r2SCAN meta-GGA run on Bi5Cu4S10 (space group C2/m) finished: E_form = -0.36 eV/atom
r2SCAN meta-GGA run on GeKO5Os (space group C2/c) finished: E_form = -1.57 eV/atom
r2SCAN meta-GGA run on B2BiLuO6 (space group R-3) finished: E_form = -2.65 eV/atom
r²SCAN+rVV10 run on Ca2ZnBi2 (space group Pmc21) finished: E_form = -0.77 eV/atom
r²SCAN+rVV10 run on BeC2Sc2 (space group I4/mmm) finished: E_form = -0.51 eV/atom
r2SCAN meta-GGA run on cobaltkieserite (CoSO4·H2O) finished: E_form = -1.32 eV/atom; vs observed: formation enthalpy -1199 kJ/mol for CoH2SO5 (298.15 K, compiled experimental value)
r2SCAN meta-GGA run on F6Na2Th (space group P-3) finished: E_form = -3.83 eV/atom
r²SCAN+D4 run on BrORh (space group Pmmn) finished: E_form = -0.64 eV/atom
HSE06 hybrid DFT run on LiORb (space group Pnma) finished: E_form = -1.38 eV/atom
r²SCAN+D4 run on TaI4Br (space group C2/m) finished: E_form = -0.64 eV/atom
r²SCAN0 run on F6HfMg (space group P4/mmm) finished: E_form = -4.02 eV/atom
GGA-PBEsol run on F6FeKRb2 (space group P21/c) finished: E_form = -2.60 eV/atom